TaMo3 (space group P4/mmm, #123), constrained to the WMo3 lattice
functional: DFT (PBE)
remark: doubtful
density of states within about 0.2 eV of the Fermi energy: 0.514 states/eV per atom

Ga2InAs2Sb (space group I-4m2, #119)
functional: DFT (PBEsol)
elastic stiffness constant C44: 41.03 GPa
Poisson's ratio ν_H in the Hill approximation: 0.265
Vickers hardness H_V from an empirical formula: 4.831 GPa
longitudinal sound velocity v_l (polycrystalline): 4.268 km s⁻¹
isotropic aggregate V_S: 2.412 km s⁻¹
Debye temperature from elastic wave velocities: 268.0 K

IrPt3 (space group Pm-3m, #221)
functional: PET-OMAD-S (machine-learned potential)
polycrystalline shear modulus in the Voigt-Reuss-Hill approximation: 99.65 GPa
isotropic Young's modulus in the Voigt–Reuss–Hill (VRH) scheme: 268.7 GPa
maximum phonon frequency at Γ (simulation cell): 197.1 cm⁻¹
ΔE_mix vs. Fm-3m Pt and Fm-3m Ir: 63.29 meV/atom
Poisson's ratio ν_H in the Hill approximation: 0.348
longitudinal sound velocity v_l (polycrystalline): 4.426 km s⁻¹

zinc-blende InAs (space group F-43m)
functional: DFT-LDA
mean atomic volume: 27.3 A^3/atom
measured: volume = 27.79 Å³/atom (diffraction)